First-principles data

HgAu2GeTe4 (space group No. 121), -1% uniaxial strain parallel to [100]; AM05; density of states within about 0.2 eV of the Fermi level: 0.150 states/eV per atom
Ag-Sn compound Ag5Sn (space group No. 155), (10-10) in-plane biaxial strain of +3.6%; r2SCAN; density of states within about 0.2 eV of the Fermi level: 0.249 states/eV per atom; energy relative to the unstrained cell: 17.17 meV/atom; mean in-plane stress, positive in tension: 4.083 GPa
Mg-Pd-Al compound Mg5PdAl (space group No. 123), in the Mg5PdIn lattice; r2SCAN; density of states within about 0.2 eV of the Fermi level: 0.324 states/eV per atom
Zn-Zr compound ZnZr (space group No. 129); r2SCAN; density of states within about 0.2 eV of the Fermi level: 0.646 states/eV per atom; mean Fermi velocity: 3.959 10⁵ m/s; Drude plasma energy (mean over directions): 4.532 eV; Drude plasma energy (in the basal plane): 5.084 eV; resistivity times mean free path, ρλ (mean over directions): 12.26 10⁻¹⁶ Ω m²; resistivity times mean free path, ρλ (in the basal plane): 9.438 10⁻¹⁶ Ω m²
Pd (space group Fm-3m), -0.8% biaxial strain in the (110) plane; PBEsol; density of states within about 0.2 eV of the Fermi level: 2.192 states/eV per atom; mean Fermi velocity: 3.016 10⁵ m/s; Drude plasma energy (mean over directions): 7.531 eV; resistivity times mean free path, ρλ (mean over directions): 4.030 10⁻¹⁶ Ω m²; energy relative to the unstrained cell: 1.385 meV/atom; mean in-plane stress, positive in tension: -2.093 GPa [measured: unstrained Pd (Fm-3m): plasma energy = 6.5 eV (crystalline, Drude range up to 0.16 eV, damping 0.16 eV, optical)]
cobalt silicide (Co2Si3) (space group No. 164); OFR2; density of states within about 0.2 eV of the Fermi level: 0.307 states/eV per atom
Sn2PbSi (space group R3m), on the lattice of Sn2GeSi; optB86b-vdW; density of states within about 0.2 eV of the Fermi level: 0.200 states/eV per atom
vanadium ruthenium fluoride (VRuF6) (space group No. 148); r2SCAN+rVV10; density of states within about 0.2 eV of the Fermi level: 0.253 states/eV per atom; spin polarisation near the Fermi level: 100 %; largest spin moment on one atom: 1.602 μB
Ta-Ti-Fe compound TaTiFe4 (space group No. 216); r2SCAN (remark: doubtful); density of states within about 0.2 eV of the Fermi level: 0.697 states/eV per atom; spin polarisation near the Fermi level: -13.16 %; largest spin moment on one atom: 2.389 μB
HfGeS (space group No. 129); PBEsol; density of states within about 0.2 eV of the Fermi level: 0.150 states/eV per atom; shear modulus (Hill average): 90.02 GPa; Young's modulus (Hill average): 222.2 GPa; elastic constant C11: 244.4 GPa; elastic constant C12: 90.63 GPa; elastic constant C13: 77.17 GPa
vanadium sulfide (VS2) (space group No. 166), +1.6% biaxial (0001) strain at constant perpendicular cell length; rVV10; density of states within about 0.2 eV of the Fermi level: 0.533 states/eV per atom; mean Fermi velocity: 2.999 10⁵ m/s; spin polarisation near the Fermi level: 2.12 %; largest spin moment on one atom: 0.620 μB; energy relative to the unstrained cell: 2.231 meV/atom; mean in-plane stress, positive in tension: 1.718 GPa
MoTaCN (space group No. 31), in the TaNbCN lattice; HSE06; density of states within about 0.2 eV of the Fermi level: 0.298 states/eV per atom
PtAu3 (space group P-6m2); PBEsol; density of states within about 0.2 eV of the Fermi level: 0.367 states/eV per atom; mean Fermi velocity: 9.134 10⁵ m/s; Drude plasma energy (mean over directions): 7.186 eV; Drude plasma energy (in the basal plane): 7.490 eV; Drude plasma energy (along c): 6.535 eV; resistivity times mean free path, ρλ (mean over directions): 9.040 10⁻¹⁶ Ω m²
tantalum iridium germanide (TaIrGe) (space group No. 187); PBEsol; density of states within about 0.2 eV of the Fermi level: 0.272 states/eV per atom; Drude plasma energy (mean over directions): 3.824 eV; Drude plasma energy (in the basal plane): 3.908 eV; Drude plasma energy (along c): 3.650 eV; resistivity times mean free path, ρλ (mean over directions): 20.76 10⁻¹⁶ Ω m²; resistivity times mean free path, ρλ (in the basal plane): 21.04 10⁻¹⁶ Ω m²
cobalt iridium fluoride (CoIrF6) (space group No. 148), 3 GPa; vdW-DF-cx+U; density of states within about 0.2 eV of the Fermi level: 0.884 states/eV per atom; spin polarisation near the Fermi level: -82.95 %; largest spin moment on one atom: 2.845 μB
Zr-Pd-Sn compound ZrPdSn (space group No. 194); r2SCAN; density of states within about 0.2 eV of the Fermi level: 0.679 states/eV per atom; energy relative to the F-43m structure: 167.9 meV/atom
anti-ThCr2Si2-type BiGd2O2, +1% [001] uniaxial strain, lateral dimensions fixed; r2SCAN; density of states within about 0.2 eV of the Fermi level: 0.127 states/eV per atom; spin polarisation near the Fermi level: -3.38 %; largest spin moment on one atom: 6.915 μB; energy relative to the unstrained cell: 0.698 meV/atom; uniaxial stress, positive in tension: 1.092 GPa
TiW3CN3 (space group No. 99), in the Hf3TiCN3 lattice; HSE06; density of states within about 0.2 eV of the Fermi level: 0.395 states/eV per atom
Ti-Ni-Cu-Al compound TiNiCuAl (space group No. 187); optB88-vdW; density of states within about 0.2 eV of the Fermi level: 0.690 states/eV per atom
Ti-Rh compound TiRh (space group No. 10); PBEsol; density of states within about 0.2 eV of the Fermi level: 0.940 states/eV per atom
scandium indium selenide (ScInSe2) (space group No. 194), in the ScInS2 lattice; r2SCAN; density of states within about 0.2 eV of the Fermi level: 0.123 states/eV per atom
HfNbCN (space group No. 160); r2SCAN; density of states within about 0.2 eV of the Fermi level: 0.330 states/eV per atom; mean Fermi velocity: 6.674 10⁵ m/s
gold indium tin antimonide (AuIn2Sn2Sb) (space group No. 166); LDA (VWN); density of states within about 0.2 eV of the Fermi level: 0.400 states/eV per atom
cerium copper germanide (CeCuGe) (space group No. 194); HSE06; density of states within about 0.2 eV of the Fermi level: 0.136 states/eV per atom; spin polarisation near the Fermi level: 46.36 %; largest spin moment on one atom: 1.000 μB [measured: ordered moment = 1.11 μB (for Ce, 1.5 K, neutron powder diffraction)]